monoclinic C₅H₈F₄N₂O (C2/c, #15)
functional: DFT (LDA)
volume per atom: 8 Å^3/atom
expt.: volume 9.04 Å³/atom (93 K, diffraction)

orthorhombic FePt₆Pd (Pmm2, #25)
functional: HISS
computed energy gap: 0.0 eV

hexagonal Nb₃Ir₃Ge₂Si (P6̄2m, #189)
functional: WC
remark: doubtful: the average over energy may be far from the value at the Fermi level itself, and can even change the other way
DOS within ~0.2 eV of EF: 0.935 states/eV per atom

trigonal CsScMnBr₆ (P312, #149)
functional: DD-r2SCANH
computed energy gap: 5.7 eV

rhombohedral Cu₂ScInO₄ (R3̄m, #166)
functional: CAM-B3LYP
computed smallest direct gap: 6.055 eV

cubic Ti₃Sn (Pm3̄m, #221), -1.6% biaxial strain parallel to (001)
functional: SevenNet-0 (machine-learned potential)
volume per atom: 18 Å^3/atom

Ge2ZnO3 (P21/m), on the lattice of Sn2ZnO3
functional: HLE16
average electron effective mass: 0.76 m_e

tetragonal CoAu₂Ni₂ (I4mm, #107), fixed CoPd₂Ni₂ cell
functional: DFT-HSE06
total magnetic moment per atom: 0.7 μ_B/atom

Zr3S4Te2 (P-3m1)
functional: MS-PBEl
DOS within ~0.2 eV of EF: 0.237 states/eV per atom

orthorhombic BeCdZnSe₃ (Imm2, #44)
functional: DFT-PBEsol
formation energy from the elements: -0.6 eV/atom

trigonal BaSr₂RuSb₂O₆ (P3m1, #156), +3% biaxial strain parallel to (0001)
functional: LAK
DOS within ~0.4 eV of EF: 0.297 states/eV per atom

trigonal Ti₃TaAl₂N₂ (P3̄m1, #164), -0.5% uniaxial strain parallel to [112̄0]
functional: DFT-r2SCAN
lattice constant a: 2.970 Å
cell parameter along the c axis: 27.76 Å
volumetric mass density: 6.388 g/cc
mean distance to the closest neighbouring atom: 2.284 Å
smallest first-neighbour distance of aluminum: 2.815 Å
longest Al bond length in the first coordination shell: 2.970 Å

trigonal InSnO₃ (P3̄1m, #162)
functional: mTASK
onset energy of strong light absorption (abs. coeff. 10/μm): 3.769 eV
optical reflectivity at a wavelength of 589 nm: 10.17 %
index of refraction at 589 nm: 1.936
imaginary refractive index (589 nm): 0.000
index of refraction at 193 nm: 1.786
imaginary refractive index (193 nm): 0.626

tetragonal Ga₃Sc₂In₂N₇ (I4/mmm, #139)
functional: DFT-r2SCAN
mh* (harmonic average over directions): 0.479 m_e

orthorhombic Mg₃Sn₅ (Pmmm, #47)
functional: r2SCAN+rVV10
remark: doubtful
DOS within ~0.2 eV of EF: 0.430 states/eV per atom

tetragonal ScSbS (P4/nmm, #129)
functional: DFT-r2SCAN
volume per atom: 22 Å^3/atom

tetragonal Hf₃V₂C₃N₂ (I4/mmm, #139)
functional: SevenNet-0 (machine-learned potential)
lowest zone-centre optic mode frequency (negative when imaginary): 69.67 cm-1

tetragonal SrSnO₃
functional: DFT-HSE06
remark: doubtful
mh* (harmonic average over directions): 1.783 m_e

hexagonal ZrMn₆AlIn₃Sn₂ (P6̄m2, #187), AFM, alternating (0001) planes
functional: DFT-PBEsol
total magnetic moment per atom: 0.0 μ_B/atom

tetragonal Ti₅IrGa₂ (I4/mmm, #139)
functional: DFT-r2SCAN
formation energy from the elements: -0.5 eV/atom

CH3Cl3Sn (Pnma), +1.2% shear strain between [001] and [010]
functional: HSE06+D3(BJ)
average electron effective mass: 0.70 m_e

orthorhombic Ga₄AlB₃N₈ (Pmm2, #25)
functional: DFT-HSE06
computed smallest direct gap: 4.181 eV

tetragonal HgI (I4/mmm, #139), -3% biaxial strain parallel to (001)
functional: HSE06+D3
computed smallest direct gap: 2.628 eV
E(ε) − E(0): 4.204 meV per atom
⟨σ∥⟩ (tension positive): -0.711 GPa

orthorhombic YGe₃ (Cmcm, #63), under 8 GPa
functional: r2SCAN+D3(BJ)-ATM
volume per atom: 19 Å^3/atom